First-principles data

| Compound | Symmetry | Theory | Energy of formation [eV/atom] | experimental value |
|---|---|---|---|---|
| InGaNAs | P3m1 | DFT-LDA | 0.09 | - |
| Sc₂TiB₆ | No. 166 | DFT (PBE) | -0.90 | - |
| Ni3AgIn2 | P-6m2 | r2SCAN meta-GGA | -0.04 | - |
| B2 RhAl | Pm-3m | DFT (PBE) | -1.08 | formation enthalpy = -212.7 kJ/mol (powder, direct synthesis calorimetry) |